Calculations on a (11-20)-cut slab of ordered Ba0.5Sr0.5O (about 8 Å thick ({110} on the underlying cubic axes)) with GGA-PBE yield an electron affinity χ of 1.2 eV. Experimentally, bulk RuSi (P213) has a band gap of 0.31 eV (activated resistivity). Calculations on a (001)-oriented surface of FeSi-type RuSi (P2_13) (11.7 Å film) with r2SCAN0 yield a calculated energy band gap of 0.0 eV. With MACE-MPA-0+D3(BJ) (machine-learned potential), we obtain for W3MoS4Te2Se2 (Pm) a VRH shear modulus G of 36.84 GPa, a VRH-averaged elastic modulus E of 91.29 GPa, a maximum phonon frequency at Γ (simulation cell) of 392.5 cm-1 and a Hill-averaged Poisson ratio of 0.239. Calculations on orthorhombic ordered Hf0.5Ti0.5Si (Pmc2_1) with GGA-PBE yield an a-axis length of 3.725 Å, a lattice parameter b of 5.149 Å, a unit cell dimension c of 6.758 Å, a ρ_calc of 7.238 g/cm^3, an average nearest-neighbor distance ⟨dNN⟩ of 2.542 Å and a minimum interatomic distance of 2.437 Å. Calculations on a (010)-oriented surface of Pt2Mo-type VNi2 (Immm) (7.1 Å film) with GGA-PBE yield an average nearest-neighbor distance ⟨dNN⟩ of 2.480 Å, a slab thickness between the outermost nuclei of 5.343 Å and a minimum interatomic distance of 2.451 Å. With GGA-PBE, we obtain for a neutral missing N atom (v_{N}) in trigonal MgHg2N2 (P-3m1) (35-atom cell) an electronic DOS in a window of about ±0.4 eV centered on the Fermi energy of 0.427 states/eV per atom. With PBEsol+D3(BJ), we obtain for a neutral missing P atom (v_{P}) in GaP (32-atom cell, P-rich) an energy of formation of 3.6 eV. Calculations on tetragonal SrAgNiAs2 (I-4m2) with PET-OMat-S (machine-learned potential) yield a VRH shear modulus G of 23.85 GPa, a VRH-averaged elastic modulus E of 64.19 GPa, a C11 of 108.5 GPa, a C12 of 44.89 GPa, a C13 of 54.18 GPa and a C33 of 99.33 GPa.